DFT results

Task: estimate the GLLB-SC result for B$_{2}$NP(11$\bar{2}$0) [R3m, no. 160] (t$_{film}$ = 8.7 Å).
Answer: computed band gap 0.88 eV

Q: What does PBE+D3(BJ) give for Ge$_{3}$Si$_{2}$C(11$\bar{2}$0) [P3m1, no. 156] (t$_{film}$ = 7.4 Å)?
A: The EA is 4.53 eV.

Q: What does GGA-PBEsol give for neutral antisite Ti on the Ta sublattice in TiTaAl$_{6}$ [Cmmm, no. 65] (relative to the pure elements, supercell of 32 atoms)?
A: The formation energy E$_{f}$ is -0.33 eV.

Q: What does GGA-PBEsol give for Na$_{2}$Be$_{2}$O$_{3}$(001) [P2$_{1}$/c, no. 14] (t$_{film}$ = 7.4 Å)?
A: The ionization potential is 4.67 eV.

Task: estimate the WC result for a film, in (110) orientation, of HgSe (approximately 9 Å thick).
Answer: ionization potential 5.29 eV

Q: What does PBE+D3(BJ) give for a sheet of In2SeS [P3m1] (1 layer)?
A: The computed direct gap E$_{g}$,dir is 1.810 eV.

Q: What does GGA-PBE give for xenotime-type LuPO$_{4}$?
A: The computed direct gap E$_{g}$,dir is 6.116 eV.
Measurements on LuPO4 (I41/amd) find a band gap of 8.27 eV (approximate value).

Task: estimate the GGA-PBEsol result for WC-type NbN.
Answer: density of states within about 0.2 eV of the Fermi energy 0.124 states/eV per atom

Task: estimate the r²SCAN result for Na$_{3}$LiF$_{4}$ [Pm$\bar{3}$m, no. 221].
Answer: maximum zone-centre phonon frequency ω$_{max}$ of the modelled cell 348.7 1/cm

Task: estimate the SevenNet-l3i5 (machine-learned potential) result for Pd3Ni4 [R-3m].
Answer: incompressibility 182 GPa

Q: What does EAM (force field) give for Co$_{2}$PtAl(100) [I4/mmm, no. 139] (t$_{film}$ = 7.3 Å)?
A: The specific surface energy is 1.94 J/m².

Q: What does GGA-PBEsol give for KLaTi$_{2}$O$_{6}$ [Amm2, no. 38]?
A: The computed largest E$_{g}$ near the Fermi energy is 1.896 eV and the computed energy gap between occupied and unoccupied states is 1.896 eV.

Task: estimate the r²SCAN result for a neutral C vacancy (3-fold site) in ScAl3C3 [P63/mmc] (56-atom cell, from the pure elements) (remark: doubtful).
Answer: formation energy E$_{f}$ 2.23 eV

Q: What does GGA-PBEsol give for a Co-for-Ti substitution in Ti$_{3}$Fe$_{5}$ [Im$\bar{3}$m, no. 229] (8.33% Co doping)?
A: The a-axis lattice constant is 5.757 Å, the mean dopant–neighbour distance over the 8 closest atoms is 2.467 Å and the ΔV$_{atom}$/V$_{atom}$ is -0.266 %.

Task: estimate the GGA-PBEsol result for Si substituting for Al (site 5 of 5) in WMoAl10 [P312] (1 in 30) (remark: doubtful: it includes the strain energy of another functional's geometry).
Answer: substitution energy E$_{sub}$ 0.05 eV

Task: estimate the GGA-PBE result for delafossite AgAlO2 [R-3m].
Answer: a-axis lattice constant 2.923 Å and c-axis length 18.55 Å
As measured, AgAlO2 (R-3m) has a = 2.89, c = 18.27 Å.

Q: What does LDA give for the neutral B self-interstitial in BN [Cmc2$_{1}$, no. 36] (biaxial ε$_{∥}$ = +1% on (11$\bar{2}$0), 32 atoms/cell) (remark: doubtful: the moment doesn't fit the electron count, so bands are partly filled on this k-mesh)?
A: The total spin moment m$_{s}$ of the cell is 0.749 μ_B and the maximum atom-resolved spin moment is 0.130 μ_B.

Q: What does rev-vdW-DF2 give for an atomically thin sheet of PbSe [Cmcm, no. 63] (layer count 2)?
A: The EA is 3.56 eV.
Measurements on PbSe (Fm-3m) find an electron affinity of 4.2 eV.

Task: estimate the r²SCAN result for a Sb-for-Ge substitution in Cd$_{2}$Zn$_{2}$SiGeS$_{8}$ [C2/m, no. 12] (1 of 4 replaced) (remark: doubtful: it includes the strain energy of another functional's geometry).
Answer: substitution energy E$_{sub}$ 0.20 eV

Q: What does GGA-PBE give for the (11-20) surface of In2Ga2AlAs5 [R3m] (6.3 Å film)?
A: The average nearest-neighbor distance ⟨d$_{NN}$⟩ is 2.513 Å, the slab thickness d between the centres of the outermost atoms is 4.906 Å and the minimum interatomic distance is 2.451 Å.

Q: What does vdW-DF-cx give for W$_{3}$MoSi$_{8}$(010) [Immm, no. 71] (t$_{film}$ = 3.9 Å) (remark: doubtful: it includes the strain energy of another functional's geometry)?
A: The specific surface energy is 2.81 J/m².

Task: estimate the LDA result for anti-CdI2-type Ti$_{2}$O [P$\bar{3}$m1, no. 164].
Answer: density of states within about 0.2 eV of the Fermi energy 0.374 states/eV per atom and mean carrier speed at the Fermi energy 3.670 10⁵ m/s

Task: estimate the GGA-PBEsol result for SnGe [F$\bar{4}$3m, no. 216] (remark: doubtful).
Answer: density of states within about 0.2 eV of the Fermi energy 0.048 states/eV per atom

Task: estimate the LDA result for Ag substituting for Au (13-fold site) in Au5Cd8 [I-43m] (1 in 10) (remark: doubtful).
Answer: density of states within about 0.4 eV of the Fermi energy 0.211 states/eV per atom

Q: What does MACE-MPA-0 (machine-learned potential) give for InAlO$_{3}$ [R32, no. 155]?
A: The isotropic shear modulus μ (Hill approximation) is 86.37 GPa, the Hill-averaged Young's modulus is 224.4 GPa, the stiffness matrix element C11 is 331.6 GPa, the stiffness matrix element C12 is 156.4 GPa, the stiffness matrix element C13 is 109.4 GPa and the stiffness matrix element C33 is 277.4 GPa.

Task: estimate the Tersoff (force field) result for Ge.
Answer: polycrystalline longitudinal elastic wave velocity v$_{l}$ 5.361 km s⁻¹, S-wave velocity of the polycrystalline material 3.300 km s⁻¹ and Debye temperature derived from elastic moduli 383.3 K
As measured, Ge (Fd-3m) has a longitudinal speed of sound of 5.4 km/s (low frequency), a transverse speed of sound of 3.18 km/s (298 K, quasi-isotropic) and a Debye temperature of 366 K.

Q: What does GGA-PBEsol give for a neutral Te vacancy defect in alpha-GeTe (32-atom supercell at +1% equibiaxial strain parallel to (0001), Te-rich growth conditions)?
A: The formation energy E$_{f}$ is 2.06 eV.

Task: estimate the GGA-PBEsol result for TaNb$_{2}$N$_{3}$ [Cm, no. 8] (remark: doubtful).
Answer: density of states within about 0.2 eV of the Fermi energy 0.089 states/eV per atom

Q: What does PET-OMat-S (machine-learned potential) give for Hf$_{2}$TiCN$_{2}$ [P$\bar{3}$m1, no. 164]?
A: The stiffness matrix element C44 is 172.2 GPa, the VRH Poisson's ratio is 0.228, the polycrystalline longitudinal elastic wave velocity v$_{l}$ is 6.527 km s⁻¹, the S-wave velocity of the polycrystalline material is 3.877 km s⁻¹ and the Debye temperature derived from elastic moduli is 569.3 K.

Q: What does r²SCAN give for altaite (PbTe)?
A: The mean atomic volume is 34.9 Å³ per atom.
In the lab, it shows a volume of 33.90 Å³/atom (diffraction).

Task: estimate the GGA-PBE result for a F-for-O substitution (next to 3 Ni) in Ni$_{3}$Zn$_{2}$O$_{8}$ [P6$_{3}$mc, no. 186] (1 of 16 replaced) (remark: doubtful: the moment doesn't fit the electron count, so bands are partly filled on this k-mesh).
Answer: computed energy gap between occupied and unoccupied states 0.000 eV

Task: estimate the LDA result for RbC$_{8}$ [P6/mmm, no. 191].
Answer: density of states within about 0.2 eV of the Fermi energy 0.239 states/eV per atom